Calculations on RuNb₃ (space group Fm3̄m) with SCAN+rVV10 yield a volume of 16.4 A^3/atom. With BLYP, we obtain for In₃Na₂BrCl₄ (space group C2/m) a volume of 31.7 A^3/atom. Calculations on B₅N₂Sb₂As (space group Cm) with DFT (PBEsol) yield a volume of 11.5 A^3/atom. With DFT (PBEsol), we obtain for MgEu₄Ba (space group P4/mmm) a volume of 38.4 A^3/atom. Calculations on Ti₂Lu₂O₇ (space group C2/m) (+3% uniaxial strain parallel to [001]) with DFT (PBEsol) yield a volume of 14.2 A^3/atom. With BEEF-vdW, we obtain for Cd₄SSe₂Te (space group R3m) a volume of 31.1 A^3/atom. With r2SCAN meta-GGA, we obtain for Rh₃Sc (space group P6₃/mmc) a volume of 14.9 A^3/atom. Experiment gives Rh3Sc (Pm-3m) a volume of 14.81 Å³/atom (diffraction). With OFR2, we obtain for WGe₂ (space group I4/mmm) (ε_biax = +1% in the (001) plane) a volume of 15.2 A^3/atom. With HSE06 hybrid DFT, we obtain for Sn₃PtBa (space group I4mm) a volume of 26.9 A^3/atom. With DFT-LDA, we obtain for LuLiSTe (space group R-3m) a volume of 22.6 A^3/atom. With DFT (PBEsol), we obtain for YAcRb₂Te₂S₂ (space group P2/m) a volume of 34.7 A^3/atom. With PET-OMat-S (machine-learned potential), we obtain for RbCO₃ (space group R3̄c) (ε_biax = -1.2% in the (112̄0) plane) a volume of 21.0 A^3/atom. In the lab, unstrained RbCO3 (P21/c) shows a volume of 15.37 Å³/atom (diffraction).